Calculated properties

Within PBE+D3(BJ), zinc-blende AlP (F-43m) is found to have a theoretical widest gap near the Fermi level of 1.588 eV and a theoretical gap between filled and empty levels of 1.588 eV. In the lab, it shows a band gap of 2.45 eV (300 K, indirect absorption edge). A neutral Al vacancy in In2GaAlN4 (P3m1) (32-atom cell) was studied in LDA (remark: doubtful: the moment doesn't fit the electron count, so bands are partly filled on this k-mesh), where its theoretical widest gap near the Fermi level equals 0.289 eV and its theoretical gap between filled and empty levels equals 0.000 eV. Within HSE06@PBE, cubic In2ZnS4 (Fd-3m) is found to have a theoretical widest gap near the Fermi level of 2.051 eV and a theoretical gap between filled and empty levels of 2.051 eV. Experimentally, it has a band gap of 2.4 eV (spinel, 80 K, photoluminescence and resonant Raman). 2H-MoSe2 (P63/mmc) was studied in PBE+D3(BJ), where its theoretical widest gap near the Fermi level equals 0.727 eV and its theoretical gap between filled and empty levels equals 0.727 eV. In experiments on it, the band gap is 1.09 eV. S substituting for F (S_F) in tetragonal CsHF2 (1 of 16 replaced) was studied in PBEsol, where its theoretical widest gap near the Fermi level equals 3.941 eV and its theoretical gap between filled and empty levels equals 0.389 eV. Within MS2, orthorhombic ordered Sn0.5Si0.5O2 (Cmmm) is found to have a theoretical widest gap near the Fermi level of 2.627 eV and a theoretical gap between filled and empty levels of 2.627 eV. Within PBE0@PBE, N substituting for O (N_O) (site 1 of 6) in monoclinic ordered Ga0.5Al1.5O3 (Cm) (1 of 18 replaced) (remark: doubtful) is found to have a theoretical widest gap near the Fermi level of 3.910 eV. In the lab, Ga0.5Al1.5O3 (alloy, R-3c) shows a band gap of 7.88 eV (film, XPS energy-loss onset). Ga substituting for Si in stannite Cu2HgSiTe4 (I-42m) (1 in 4) was studied in r2SCAN, where its theoretical widest gap near the Fermi level equals 0.309 eV and its theoretical gap between filled and empty levels equals 0.000 eV. Within LDA, hexagonal Be2K2AsP (P-6m2) is found to have a theoretical widest gap near the Fermi level of 0.742 eV and a theoretical gap between filled and empty levels of 0.742 eV. monoclinic Ga2InSc3N6 (Cm) was studied in RPBE, where its theoretical widest gap near the Fermi level equals 1.341 eV and its theoretical gap between filled and empty levels equals 1.341 eV. Within PBE, neutral Pb on the Mg site (Pb_Mg) in trigonal Pb2MgSSe2 (P-3m1) (24 atoms/cell) is found to have a theoretical widest gap near the Fermi level of 0.337 eV and a theoretical gap between filled and empty levels of 0.337 eV. Within vdW-DF-cx, neutral Se on the S site (Se_S) (site 4 of 5) in monoclinic ordered MoS1.25Se0.75 (Pm) (24 atoms/cell) is found to have a theoretical widest gap near the Fermi level of 0.616 eV and a theoretical gap between filled and empty levels of 0.616 eV. Within PBEsol+U, rhombohedral NiO (R-3m) is found to have a theoretical widest gap near the Fermi level of 3.126 eV and a theoretical gap between filled and empty levels of 3.126 eV. As measured, it has a band gap of 3.5 eV (4 K, optical reflectivity). Within PBEsol, a neutral O-site vacancy (V_O) (next to 3 Mg and 1 Zn) in rhombohedral ordered Mg0.5Zn0.5O (R3m) (28 atoms/cell) is found to have a theoretical widest gap near the Fermi level of 1.923 eV and a theoretical gap between filled and empty levels of 1.923 eV. In the lab, Mg0.5Zn0.5O (alloy) shows a band gap of 4.5 eV (film, metastable solid solution). Within PBEsol, Ge substituting for Si (next to 4 N) in Y2Si3N4O3 (P-421m) (1 in 12) is found to have a theoretical widest gap near the Fermi level of 2.697 eV and a theoretical gap between filled and empty levels of 2.697 eV. Within LDA, InS (R3m) is found to have a theoretical widest gap near the Fermi level of 0.465 eV and a theoretical gap between filled and empty levels of 0.465 eV. Experimentally, InS (orthorhombic, Pnnm) has a band gap of 1.9 eV.